Co₂ZnSn in Fm-3m, +2.4% biaxial strain in the (110) plane, other dimensions held | optB88-vdW | density of states within about 0.2 eV of the Fermi energy 0.680 states/eV per atom | ⟨vF⟩ 3.201 10⁵ m/s | spin polarisation in the vicinity of the Fermi level 36.18 % | maximum site-projected spin moment 0.300 μB
CdGaAsSe in R3m | HSE | computed direct gap Eg,dir 0.981 eV | directional harmonic mean hole mass ⟨1/mh*⟩⁻¹ 0.138 m_e
SiGe₃S₆Se₂ in P1 | rVV10 (remark: doubtful: it relaxed to a cell whose proportions differ from the given one's by over 8%) | directional harmonic mean hole mass ⟨1/mh*⟩⁻¹ 1.460 m_e | Voigt–Reuss–Hill shear modulus 7.52 GPa | Young's modulus (Voigt–Reuss–Hill average) 19.83 GPa | highest Gamma-point phonon wavenumber of the calculated cell 512.3 cm⁻¹ | mixing energy relative to Si₂S₃Se and Ge₂S₃Se in the Cm structure 2.185 meV per atom | ν_VRH 0.318
CuIn₃N₂S₂ in P-4m2 | GGA-PBEsol | ΔHf -0.22 eV per atom
HfPtPdCu in I-4m2, +2.4% biaxial strain in the (001) plane | GGA-PBEsol | density of states within about 0.2 eV of the Fermi energy 0.377 states/eV per atom | ⟨vF⟩ 5.463 10⁵ m/s | mean in-plane stress σ∥ (positive = tensile) 5.291 GPa
SiC in P-6m2, +1% uniaxial strain along [11-20], other dimensions held | HSE | computed band gap 2.55 eV [measured: unstrained SiC (4H, P63mc): band gap = 3.2 eV (scanning tunnelling spectroscopy)]
ordered Mg₀.₂Cd₀.₈Se in R3m | GGA-PBEsol | Debye temperature ΘD from the average sound velocity 190.0 K
Ba₄SiGeO₈ in Pmn2₁, at 16 GPa | MS1 | computed band gap 5.65 eV
LiVO₃ in Cm | r2SCANh | computed band gap 3.94 eV [measured: LiVO3 (C2/c): band gap = 3.1 eV (powder, 295 K, diffuse reflectance)]
Pd₅GeP in P4/mmm | r²SCAN | crystal density 10.13 g/cm3 | average distance from each atom to its closest neighbor 2.509 Å | a-axis lattice constant 3.895 Å | cell parameter along the c axis 6.871 Å | average Ge-site bond length (12 nearest neighbors) 2.785 Å
La₄Pt₄SbP₃ in Imm2 | r2SCAN-L (remark: doubtful: it includes the strain energy of another functional's geometry) | ΔHf -1.40 eV per atom
Al3PSb2 in P3m1 | GGA-PBEsol | atomic volume 26.1 A^3/atom
Na₃LiSr₂O₄ in Cm, -1% biaxial strain in the (100) plane | GGA-PBEsol | low-frequency dielectric constant 12.0
Ca₂Ga₂O₅ in Ima2 | HSE | computed band gap 4.05 eV
AlZr₂Au₃ in P4/mmm | GGA-PBEsol | crystal density 12.41 g/cm3 | average distance from each atom to its closest neighbor 2.830 Å | a-axis lattice constant 3.080 Å | cell parameter along the c axis 11.29 Å | average Al-site bond length (12 nearest neighbors) 2.828 Å
LaCuO2 in P63/mmc, +0.5% biaxial strain in the (0001) plane | AM05 | atomic volume 18.1 A^3/atom [measured: unstrained LaCuO2 (R-3m): volume = 18.10 Å³/atom (diffraction)]